Crystal	Symmetry	System	Theory	Remark	Result	experiment
rutile O2Sn	-	substitutional gallium impurity at the tin site paired with the oxygen vacancy	HSE06	-	μ_spin(q = +2) 1 Bohr magnetons; μ_spin(q = +1) 0 Bohr magnetons	-
I10RuY6	#2	(0 1 1) facet, I termination above I, I, Y, Y and Y, from the bulk band edges	HSE06	-	ionization potential 4.3 eV	-
Ag3AuBa8	#166	-	r2SCAN+rVV10	-	single-layer strain on separation from the parent crystal 1.2 %; repeat distance per layer in the bulk 7.49 Å; closest interlayer contact distance 4.69 Å	-
rhombohedral FLaO	-	oxygen on the fluorine site	r2SCAN with HSE06 band edges	further charges may be stable	PL band width W(300 K) for electron capture by the 0 state 0.67 eV	-
Ca2Co12P7	P-6	neutral Co vacancy, site 3j at 0.09 0.39 0, Co-rich	r2SCAN	-	formation energy before geometry optimization 1.13 eV; change in total magnetic moment -1 Bohr magnetons	-
Cr2O11Te4	#14	(1 0 0) facet, O termination above Te, O and O	r2SCAN+U	-	computed E_gap at the surface 2.15 eV	-
GaN4Ti8	#87	(0 0 1) facet, GaN4Ti8 termination above GaN4Ti8	r2SCAN	-	γ_surf 2.6 J/m^2	-
BaCaO2	#62	calcium vacancy	HSE06	further charges may be stable	charge-state transition level (+1/0) referenced to the VBM 0.03 eV; charge-state transition level (+1/0) under the CBM 4.24 eV; charge-state transition level (0/-2) referenced to the VBM 0.84 eV; charge-state transition level (0/-2) under the CBM 3.43 eV	-
CrMn2O6Sb	#14	(1 0 1) facet, O termination above O and O, from the bulk band edges	r2SCAN+U	-	EA 3.6 eV	-
KMnF4·H2O	#15	(1 0 -1) facet, H termination above HO, from the bulk band edges	r2SCAN+U	-	EA 4.5 eV	-
CuLa3S7Si	#173	copper on the lanthanum site	r2SCAN with HSE06 band edges	further charges may be stable	charge-state transition level (-1/-2) referenced to the VBM 1.03 eV; charge-state transition level (-1/-2) under the CBM 1.64 eV	-
ZB InP	-	substitutional cadmium impurity at the indium site paired with a substitutional zinc impurity at the indium site	HSE06	shallow levels aren't counted	lower limit of the stable charge-state range -2 e	-
IrO12Sr4Ti3	#83	(0 0 1) facet, Ti2O4 termination above Sr2O2, from the bulk band edges	HSE06	-	EA 4.5 eV	-
GaIn7P8	#216	(1 0 0) facet, half a layer of In termination above 4 P	r2SCAN+rVV10	-	mean in-plane tensile surface stress 0.2 N/m	-
As26Ga27N	#1	nitrogen self-interstitial	HSE06	-	charge-state transition level (+1/0) referenced to the VBM 0.22 eV; charge-state transition level (+1/0) under the CBM 0.85 eV; charge-state transition level (0/-1) referenced to the VBM 0.77 eV; charge-state transition level (0/-1) under the CBM 0.30 eV	-
cubic OSZr	-	substitutional nitrogen impurity at the oxygen site	r2SCAN with HSE06 band edges	-	charge-state transition level (0/-1) referenced to the VBM 0.80 eV; charge-state transition level (0/-1) under the CBM 2.74 eV	-
Y4GeO8	Pnma	O vacancy, site 4c at 0.12 0.25 0.78	HSE06	further charges may be stable	charge-state transition level (+2/+1) referenced to the VBM 3.29 eV; charge-state transition level (+2/+1) under the CBM 1.72 eV; charge-state transition level (+1/0) referenced to the VBM 4.07 eV; charge-state transition level (+1/0) under the CBM 0.93 eV	-
Bi10Ca11	#139	(0 0 1) facet, 4 Ca termination above Bi	r2SCAN+rVV10	-	workfunction 2.9 eV	-
NaAuO2	Cmcm	(010) surface, ending in Na over 2 O, from the bulk band edges	r2SCAN	-	EA 1.9 eV	-
KTb2CuS4	Cmcm	(011) surface, ending in Cu over S and S, from the bulk band edges	HSE06	4f levels left out	ionization potential 5.6 eV	-
F4MnSr	#88	(1 1 2) facet, F termination above 2 F	r2SCAN+U	-	magnetization integrated within the sphere around each topmost Mn atom 4.14 Bohr magnetons	-
CCaO3	#150	(10-12) facet, O termination above CaCO	r2SCAN	-	computed E_gap at the surface 5.28 eV	-
Cu2S	#96	small hole polaron	r2SCAN	no self-trapped carrier was found	EST 0.00 eV	-
P2Pd3S8	#164	sulfur self-interstitial	r2SCAN+rVV10 with HSE06 band edges	-	no. of unpaired e⁻ (charge +2) 0.00; no. of unpaired e⁻ (charge +1) 1; no. of unpaired e⁻ (charge 0) 0.00; no. of unpaired e⁻ (charge -1) 1	-
MgRhSr2	#160	-	r2SCAN+rVV10	-	exfoliation energy (E_exf) 33.5 meV Å⁻²; energy cost per atom of exfoliating a layer 145 meV per atom; density of states D(EF) of the free-standing layer 0.37 per eV per atom; Φ_monolayer 2.70 eV; monolayer total magnetic moment 0.31 μB per formula unit	-
anatase O2Ti	-	oxygen self-interstitial, in the growth that favours it most	r2SCAN with HSE06 band edges	further charges may be stable	defect formation energy at mid-gap 2.52 eV	-
LaTiAsO2	Cmcm	(112) surface, ending in O over La	r2SCAN	-	vertical relaxation of surface oxygen (negative towards the centre of the slab) 0.11 Å	-
Hf3O8Ti	#2	substitutional aluminum impurity at the hafnium site, site 2i at 0.22 0.29 0.48	r2SCAN with HSE06 band edges	-	charge-state transition level (+1/-1) referenced to the VBM 1.12 eV; charge-state transition level (+1/-1) under the CBM 3.46 eV	-
wurtzite AlN	#186	-	r2SCAN	-	V/N 10 Å3/atom	volume 10.43 Å³/atom (diffraction)
AlGa7O12	#2	substitutional fluorine impurity at the oxygen site, site 2i at 0.45 0.22 0.44	r2SCAN with HSE06 band edges	-	charge-state transition level (+1/0) referenced to the VBM 4.34 eV; charge-state transition level (+1/0) under the CBM 0.03 eV	-
Ba3C3CoN3	#176	(10-10) facet, N termination above Ba, from the bulk band edges	r2SCAN	-	EA 1.1 eV	-
GaInO4Zn	#10	zinc on the gallium site paired with the gallium vacancy, an ordered alloy	r2SCAN	Zn_Ga–v_Ga(+1) can rearrange into a lower defect; the host may rearrange around Zn_Ga–v_Ga(+1); the host may rearrange around Zn_Ga–v_Ga(0)	charge-state transition level (+1/0) referenced to the VBM 0.13 eV	-